| compound | symmetry | case | theory | remark | result | expt. |
|---|---|---|---|---|---|---|
| orthorhombic Cd₂ZnSeS₂ | Cmc2₁ | - | DFT (LDA) | - | computed bandgap energy 0.90 eV | - |
| orthorhombic CoAsTe | Pmn2₁ | - | LAK | doubtful: it includes the strain energy of another functional's geometry | E_f -0.04 eV atom⁻¹ | - |
| cubic PtSb₂ | Fm-3m | - | WC | - | near-Fermi-level density of states (DOS, window half-width ≈ 0.2 eV) 0.339 states/eV per atom | - |
| orthorhombic SnSiO₄ | Cmmm | sheared by +4.5% between the [001] and [010] axes | DFT-r2SCAN | - | energy relative to the unstrained structure 5.341 meV per atom; shearing stress 3.845 GPa | - |
| Mg3Cd2O5 | I4/mmm | - | DFT-r2SCAN | - | computed bandgap energy 1.37 eV | - |
| BaCu2HfSe4 | I222 | - | rMS-RPBEl | - | atomic volume 28.2 Å³ per atom | - |
| hexagonal NaBeAs | P-6m2 | - | SCAN | - | atomic volume 18.8 Å³ per atom | NaBeAs (P63/mmc): volume = 18.85 Å³/atom (diffraction) |
| monoclinic Sn₃PbGe₂Si₂ | C2 | - | DFT-HSE06 | doubtful: it includes the strain energy of another functional's geometry | enthalpy of mixing ΔH_mix from the I212121 end members Sn₂GeSi and Pb₂GeSi 1.615 meV per atom | - |
| rhombohedral InAlTe₃ | R32 | - | TASK | - | computed minimum direct band gap 0.419 eV | - |
| trigonal CoAuSn₂ | P-3m1 | - | AM05 | - | near-Fermi-level density of states (DOS, window half-width ≈ 0.2 eV) 0.582 states/eV per atom; mean Fermi velocity ⟨v_F⟩ 5.903 10⁵ m/s | - |
| hexagonal ZrNiSi | P6₃mc | - | PET-OMat-S (machine-learned potential) | without LO-TO splitting | highest optical phonon frequency at Γ 349 1/cm | - |
| trigonal V₄Ga₂CN | P-3m1 | - | DFT-PBEsol | - | second-order elastic constant C44 153.6 GPa; Poisson's ratio ν_H in the Hill approximation 0.231; longitudinal wave speed c_L in a polycrystal 7.361 km/s; speed of sound (shear waves, polycrystal) 4.354 km/s; Debye temperature from elastic wave velocities 637.0 K | - |